DFT results

[r2SCAN] ZrCo₃Ga₂ intermetallic [P-3m1]: E_form = -0.32 eV per atom
[HSE06] Mg₅Se₄S [Cmc2₁]: E_form = -1.45 eV per atom
[r2SCAN] titanium niobium arsenide TiNbAs [Pnma]: E_form = -0.82 eV per atom
[r2SCAN] bismuth platinum telluride BiPt₂Te₃ [P-3m1]: E_form = -0.40 eV per atom
[r2SCAN] Er₂Ni₂In intermetallic [P4/mbm]: E_form = -0.56 eV per atom
[r²SCAN+rVV10] strontium scandium oxide Sr₃Sc₂O₆ [I4/mmm]: E_form = -3.44 eV per atom
[r2SCAN] Lu₆Se₂S₃ [C2/m]: E_form = -1.75 eV per atom
[HSEsol] TcIn₇Ag₈Te₈Se₈ [C2]: E_form = -0.36 eV per atom
[r²SCAN+rVV10] indium gallium oxide In₂Ga₄O₉ [P-3c1]: E_form = -2.03 eV per atom
[r²SCAN+rVV10] K₂InBi intermetallic [Pbcm]: E_form = -0.44 eV per atom
[r2SCAN] Cu3Ag [P4/nmm], no spin: E_form = 0.06 eV per atom
[r2SCAN] HeMg₆Nb₂Rh₈ [Fmmm], without spin polarization: E_form = -0.33 eV per atom
[r2SCAN] Ta₅Co intermetallic [C2/m], without spin polarization: E_form = 0.00 eV per atom
[HSE06] barium strontium oxide Ba₃SrO₄ [Pm-3m]: E_form = -2.57 eV per atom
[r2SCAN] Zr₂TcIn intermetallic [Fm-3m]: E_form = -0.30 eV per atom
[r2SCAN] Hf₃TcIn₂ intermetallic [P4/mmm]: E_form = -0.35 eV per atom
[r2SCAN] indium gallium nitride In₃GaN₄ [P6₃mc]: E_form = -0.22 eV per atom
[r2SCAN] AlTlSiO₄ [P2₁/c]: E_form = -2.72 eV per atom
[r2SCAN] scandium palladium boride ScPd₁₂B₆ [Cmc2₁]: E_form = -0.26 eV per atom
[r2SCAN] CoGe2 [Cmce]: E_form = -0.01 eV per atom
[r2SCAN] CoGa₂Al₆ intermetallic [P-62m]: E_form = -0.12 eV per atom
[r2SCAN] Rh₂Ru₃FeTi₂B₂ [P2/m]: E_form = -0.60 eV per atom
[HSE06] FeLiGeO₄ [Imma]: E_form = -1.85 eV per atom
[r²SCAN+U] scandium vanadium oxide ScV₂O₆ [P2₁/m]: E_form = -2.82 eV per atom
[r2SCAN] Ba₄Si₂O [P2₁/m]: E_form = -1.04 eV per atom
[r2SCAN] lanthanum osmium germanide LaOs₄Ge₆ [I-42m]: E_form = -0.25 eV per atom
[r2SCAN] τ-Ni₂₁Hf₂B₆: E_form = -0.38 eV per atom
[r2SCAN] orthorhombic Ca₂Si: E_form = -0.55 eV per atom [observed: formation enthalpy -168 kJ/mol (powder, 298 K, Knudsen effusion mass spectrometry and microbalance)]
[r2SCAN] La2Ga2Se [R-3m]: E_form = -1.44 eV per atom
[PBEsol] Mo5B6 [Cmmm]: E_form = -0.51 eV per atom
[HSE06] α-GaLiO₂: E_form = -2.05 eV per atom
[r2SCAN] titanium tin antimonide Ti₁₂SnSb₃ [Pmmm]: E_form = -0.42 eV per atom